Computed values

- SnSSe [P2/m], sheet, 2 layers: DFT-LDA theoretical smallest direct gap 0.807 eV
- Pt2GeSi (010) surface [P2_1/m, monoclinic], 3.7 Å slab: GGA-PBE work function 4.8 eV
- In2SeS [P3m1, trigonal]: HSE06@PBE theoretical smallest direct gap 1.156 eV
- GeCrTe3 [R-3]: r²SCAN+D3(BJ) largest spin moment on one atom 3.316 μB [lab value: ordered moment 3 μB (layered van der Waals crystal, ferromagnetic, single crystal, for Cr, 10 K, magnetization)]
- SnZrSSe3 [P3m1, trigonal], Sb_Sn, 1 out of 4: LAK (remark: doubtful: it includes the strain energy of another functional's geometry) substitution energy 0.9 eV
- GeAsSe [Pnna], sheet, 2 layers: rev-vdW-DF2 ionization potential 5.7 eV
- low cristobalite (SiO2), (001)-oriented surface, 12.4 Å slab: DFT-LDA ionization potential 8.4 eV [lab value: SiO2 (amorphous): ionisation energy 9.4 eV]
- GaMnNi2 (100) surface [I4/mmm, tetragonal], 3.7 Å slab: GGA-PBEsol magnetic moment 1.1 μB/atom
- ZnKF3 fluoroperovskite: GGA-PBEsol (remark: doubtful) hole mass (harmonic mean over directions) 1.128 m_e
- Al6P5N [P31m]: HSE06@PBE theoretical widest gap near the Fermi level 2.325 eV, theoretical gap between filled and empty levels 2.325 eV
- Nb2Ta2Ba5O15 [P-3m1, trigonal]: r²SCAN formation energy -3.3 eV/atom
- Si2CGe (010) surface [Cm, monoclinic], 6.9 Å slab: GGA-PBE surface energy 1.0 J/m2
- Ta3NbS8, Cl substituting for S (next to 1 Nb and 2 Ta) in a sheet, 1 in 24: GGA-PBEsol lattice constant a 6.596 Å, height between the outermost atoms 3.182 Å, mean distance from the doped site to its 3 nearest neighbours 2.560 Å, change in area per atom -0.111 %
- InGaAsBi [R3m, rhombohedral]: HSEsol theoretical band gap 0.0 eV
- TaHfSi (010) surface [Ima2, orthorhombic], 12.6 Å slab: rev-vdW-DF2 (remark: doubtful: it includes the strain energy of another functional's geometry) surface energy 3.2 J/m2
- PbBrI [P3m1]: DFT-LDA volume 36 Å³/atom
- VWSe2S2, 2D slab: PW91 (remark: doubtful) work function 5.6 eV
- AlGaAsP [I2_12_12_1, orthorhombic]: SevenNet-0 (machine-learned potential) highest zone-centre vibration of the computed cell 386.0 cm⁻¹, energy of mixing from GaAlP2 and GaAlAs2 in the P-4m2 structure -4.642 meV/atom
- Sc5YN6 (100) surface [C2/m, monoclinic], 14.6 Å slab: GGA-PBEsol work function 3.3 eV
- Hf3S2Se2Te2 [C2/m, monoclinic], 2D slab, thickness 1 layer: PBE+D3(BJ) work function 4.9 eV
- ZnSiP2 [R3m, rhombohedral], O_P (next to 1 Si and 3 Zn), 1 out of 14: GGA-PBEsol density of states within about 0.4 eV of the Fermi level 0.141 states/eV per atom
- 1T-SnSe2 [P-3m1, trigonal], In_Sn, 1-in-9 doping, with -1% equibiaxial strain parallel to (0001): rev-vdW-DF2 lattice constant a 3.803 Å, lattice constant c 6.141 Å, mean distance from the doped site to its 6 nearest neighbours 2.764 Å, change in volume per atom -0.273 %
- rutile SnO2 (100) surface [P4_2/mnm, tetragonal], 4.8 Å slab: DFT-LDA electron affinity 6.8 eV [lab value: SnO2 (P42/mnm): electron affinity 4.9 eV]
- FeLiSSe (11-20) surface [P3m1, trigonal], 5.3 Å slab: DFT-LDA (remark: doubtful) work function 5.0 eV
- GaIn4P5 [Imm2, orthorhombic]: GGA-PBE hole mass (harmonic mean over directions) 0.163 m_e
- CuAu-ordered GaInSb2 [P-4m2, tetragonal]: DFT-LDA density 5.787 g/cm³, mean distance to the nearest neighbour 2.682 Å, mean distance from In to its 4 nearest neighbours 2.776 Å, mean distance from Ga to its 4 nearest neighbours 2.651 Å
- RbWN2F [P4/mmm], C substituting for N, 25% C: GGA-PBE density of states within about 0.4 eV of the Fermi level 0.321 states/eV per atom
- InAgAu3 [P3m1, trigonal]: PET-OMAD-S (machine-learned potential) volume 20 Å³/atom
- RbNaH2O2 [Pm], N substituting for O (5-fold site), under +1% of biaxial strain in the (001) plane (on the ordered crystal's own axes), 1 in 12: GGA-PBE substitution energy 4.8 eV
- CaH2O2, sheet: r²SCAN electron affinity 0.8 eV
- double perovskite TaLa2LiO6: SevenNet-l3i5 (machine-learned potential) bulk modulus 100 GPa
- B6N5P [R3, rhombohedral], neutral V_B (site 4 of 4), relative to the pure elements, supercell of 48 atoms: r²SCAN formation energy 5.0 eV